Simulation summary

Task: estimate the r2SCAN+D3(BJ)-ATM result for CuAgGe2N2O2 (Pm).
Answer: conduction-band effective mass 0.48 mₑ

Task: estimate the GGA-PBEsol result for magnesium indium selenide (P-42m) (remark: without LO-TO splitting).
Answer: highest optical phonon frequency at Γ 292 cm^-1

Q: What does r2SCAN+rVV10 give for ordered Ga0.625Al0.375P (R3m) (remark: doubtful: it includes the strain energy of another functional's geometry)?
A: The E_f is -0.6 eV per atom.

Q: What does GGA-PBEsol give for lead metatantalate (P4/mmm) (remark: doubtful: two programs disagree under PBEsol)?
A: The lowest optical-branch frequency at the BZ center (negative for an imaginary mode) is -44.31 cm^-1.

Q: What does HSE give for Ti3IrGa5 (P-62m)?
A: The calculated bandgap energy is 0.0 eV.

Task: estimate the PET-OMat-S (machine-learned potential) result for Ti2AlSn (I-4m2).
Answer: C44 56.40 GPa, ν (Hill average) 0.267, polycrystalline longitudinal sound velocity 5.819 km/s, polycrystalline shear wave velocity 3.279 km/s and Θ_D (elastic) 415.4 K

When KAg3Se2 (C2/m) is measured, the thermal conductivity is 0.4 W/(m K) (295 K, approximate value from the abstract).
Task: estimate the r²SCAN result for KAg3Se2 (P-3m1).
Answer: lowest optical-branch frequency at the BZ center (negative for an imaginary mode) 38.79 cm^-1, average lattice thermal conductivity at 300 K 0.552 W/(m K), phonon thermal conductivity κ_ph in the plane normal to c at 300 K 0.703 W/(m K), lattice thermal conductivity κ_L along c at 300 K 0.250 W/(m K) and isotopically pure lattice thermal conductivity κ_pure at 300 K, averaged over x, y and z 0.553 W/(m K)

Task: estimate the GGA-PBEsol result for Sc3Hf2ZrRu6 (Immm).
Answer: V/N 16 Å³/atom

Q: What does PBEsol+DMFT give for FeNi2HgN (P4/mmm)?
A: The long-time d-shell moment in the paramagnet (maximum over sites) is 2.144 Bohr magnetons and the largest instantaneous d-shell magnetic moment is 2.482 Bohr magnetons.

Task: estimate the GGA-PBEsol result for Mo4Ru3Al (P4/mmm).
Answer: K_0 256 GPa

Q: What does r²SCAN give for TaVSi2SbP (P4mm)?
A: The lattice parameter a is 3.475 Å, the length of lattice vector c is 7.848 Å, the density is 7.721 g/cc, the mean nearest-neighbour (NN) spacing is 2.571 Å, the average distance from Sb to its 4 nearest neighbors is 2.760 Å and the average distance from P to its 4 nearest neighbors is 2.624 Å.

In the lab, unstrained SiC (R3m) shows a volume of 10.36 Å³/atom (diffraction).
Q: What does vdW-DF3-opt1 give for SiC (P42/mnm) (-1% uniaxial strain along [100])?
A: The V/N is 11 Å³/atom.